DFT results

L12 ErPt₃ / hybrid DFT (HSE06) / calculated band gap: 0.00 eV
hcp aluminum, under uniaxial strain of +0.8% in the [0001] direction / HSE12s / calculated band gap: 0.00 eV [experiment: unstrained Al (Fm-3m): band gap 0 eV (a metal, no gap)]
tetragonal ordered Ba₀.₂₅Sr₀.₂₅Ca₀.₅S₂ in P422 / DFT (PBEsol) / calculated band gap: 1.17 eV
tetragonal LaZnAl₂Ga in I4mm / HSE03 / calculated band gap: 0.00 eV
SbSe2 in C2/m, +3% biaxial strain in the (001) plane / HSE06+D3 / calculated band gap: 1.39 eV
KTlI2 in R-3m / SOGGA11-X / calculated band gap: 5.27 eV
orthorhombic LaOsAl₄ in Pmma, under biaxial strain of -1.2% in the (010) plane / hybrid DFT (HSE06) / calculated band gap: 0.00 eV
trigonal Ti₃Mo₂Cu in P-3m1, lattice parameters set to Ti₃Ni₂Cu values / DFT (PBEsol) / calculated band gap: 0.00 eV
C14H12N2S4 in P-1 / SCAN0 / calculated band gap: 2.48 eV
DyPdCu3Au in R3m / hybrid DFT (HSE06) / calculated band gap: 0.00 eV
rhombohedral Mg₅Zn₂Se₃Te₄ in R3m / r2SCAN-L / calculated band gap: 1.83 eV
triclinic Ba₄Cu₂Au in P1, atomic ordering with P1 symmetry / DFT (r2SCAN) / calculated band gap: 0.00 eV
orthorhombic PbS (lead(II) sulfide) in Cmcm, under an applied pressure of 2 GPa / RS-DDH / calculated band gap: 1.38 eV [experiment: PbS (galena, Fm-3m) at ambient pressure: band gap 0.4 eV]
trigonal InSiS₃ in P-31m / HSE06+D3 / calculated band gap: 2.33 eV
orthorhombic BaScCuS₃ in Cmcm / DFT (r2SCAN) / calculated band gap: 1.08 eV [experiment: band gap 2.06 eV (powder, diffuse reflection spectroscopy)]
cubic LiHfRhPb in F-43m / hybrid DFT (HSE06) / calculated band gap: 1.57 eV
monoclinic B₂SbAs in Cm / evGW0@r2SCAN / calculated band gap: 1.26 eV
trigonal RuNi₄Al₅ in P3m1, under an applied pressure of 2 GPa / DFT (r2SCAN) / calculated band gap: 0.00 eV
tetragonal Ni₈Al in I4/mmm / DFT (PBEsol) / calculated band gap: 0.00 eV
monoclinic ordered Rb₀.₅Li₀.₅HBrCl in C2, under uniaxial strain of -2.4% in the [010] direction / DFT (r2SCAN) / calculated band gap: 5.18 eV
monoclinic Mg₂Zn₄Se₄TeS in Cm / hybrid DFT (HSE06) / calculated band gap: 2.58 eV
GeBr4 in I-42m, at 6 GPa / DFT-LDA / calculated band gap: 1.98 eV
CdAlAsTe in R3m / DFT (r2SCAN) / calculated band gap: 0.80 eV
monoclinic KNaZn₃O₄ in Cm, (001) in-plane biaxial strain of +2.25%, no out-of-plane cell relaxation / hybrid DFT (HSE06) / calculated band gap: 2.74 eV
monoclinic Li₂MnBr₅ in Cm / r2SCANh / calculated band gap: 1.57 eV
tetragonal FeNiAl₂ in P4/mmm / HSE12 / calculated band gap: 0.00 eV
monoclinic ordered Ba₁.₅Sr₀.₅CuO₃ in C2 / hybrid DFT (HSE06) / calculated band gap: 0.48 eV
ScSiSe3 in P-31m / DFT-LDA / calculated band gap: 0.95 eV
orthorhombic Fe₅CoPd₄ in Cmmm / PBEsol+DMFT / calculated band gap: 0.00 eV
rhombohedral ordered MoTe₀.₂₅S₁.₇₅ in R3m / hybrid DFT (HSE06) / calculated band gap: 1.47 eV
monoclinic Bi₄Sb₂Se₉ in Cm / rev-vdW-DF2 (remark: doubtful: the gap is so narrow that the bands may be crossed or inverted) / calculated band gap: 0.04 eV
tetragonal ordered MgZnZr₀.₅Ti₀.₅Ir in P-4m2 / r2SCAN+SOC / calculated band gap: 0.00 eV